Q: What does HSE06 hybrid DFT give for Cd<sub>2</sub>SnPbAs<sub>4</sub> (No. 121)?
A: The E<sub>f</sub> is -0.11 eV per atom.

Task: estimate the r2SCAN meta-GGA result for ScLaNi<sub>4</sub> (No. 216).
Answer: resistivity ρ at 300 K 39.9 μΩ-cm

In experiments on CdHgO2 (C2/m), the volume is 15.04 Å³/atom (diffraction).
Task: estimate the r2SCAN meta-GGA result for CdHgO<sub>2</sub> (No. 166).
Answer: atomic volume 16.6 Å³ per atom

Q: What does HISS give for Pd2InHf (P4/mmm)?
A: The electronic density of states near the Fermi level (within about 0.2 eV) is 0.310 states/eV per atom and the mean magnitude of the group velocity on the Fermi surface is 5.811 10⁵ m/s.

Q: What does B3LYP+SOC give for In<sub>6</sub>AlAs<sub>7</sub> (No. 160) (on the lattice of In6AlP7)?
A: The computed E<sub>g</sub> is 1.25 eV.

Task: estimate the r2SCAN meta-GGA result for RbSnAs (No. 160).
Answer: atomic volume 33.9 Å³ per atom

Task: estimate the r2SCAN meta-GGA result for B<sub>5</sub>AlN<sub>4</sub>As<sub>2</sub> (No. 156).
Answer: computed E<sub>g</sub> 0.00 eV

Task: estimate the DD-r2SCANH result for RbInC2O6 (R-3).
Answer: computed E<sub>g</sub> 7.90 eV

Q: What does DFT (PBEsol) give for GaAlB<sub>2</sub>N<sub>4</sub> (No. 160) (at 3 GPa)?
A: The atomic volume is 8.3 Å³ per atom.

Task: estimate the DFT (PBEsol) result for LiSr<sub>2</sub>CuO<sub>4</sub> (No. 123) (remark: doubtful: the gap is so narrow that the bands may be inverted).
Answer: average electron effective mass 1.26 mₑ

Task: estimate the TM result for Zr6CuGa (Pm-3).
Answer: electronic density of states near the Fermi level (within about 0.2 eV) 0.898 states/eV per atom

As measured, unstrained AgF (rock salt (B1), Fm-3m) has a density of 7.076 g/cm³.
Task: estimate the r2SCAN meta-GGA result for silver fluoride (No. 194) (-1.2% biaxial strain in the (0001) plane).
Answer: lattice constant a 3.117 Å, cell length c 6.659 Å, mass per unit volume 7.522 g/cc, average nearest-neighbor distance ⟨d<sub>NN</sub>⟩ 2.451 Å, shortest F–neighbor distance in the first coordination shell 2.451 Å and distance from fluorine to the furthest atom in its first coordination sphere 2.451 Å

Task: estimate the HSE06 hybrid DFT result for Y<sub>3</sub>PtNi<sub>2</sub> (No. 123).
Answer: bulk modulus B<sub>0</sub> 94 GPa

Task: estimate the PBEsol+D3(BJ) result for SrHN (I4mm).
Answer: hole effective mass (harmonic mean over directions) 0.824 mₑ

Q: What does MEAM (force field) give for Mn<sub>2</sub>FeNi (No. 25) (at 6 GPa) (remark: without LO-TO splitting)?
A: The ω<sub>max</sub>(Γ) is 271 cm⁻¹.

Task: estimate the PET-MAD-S 1.6 (machine-learned potential) result for Nb<sub>2</sub>CN (No. 59).
Answer: E<sub>f</sub> -0.94 eV per atom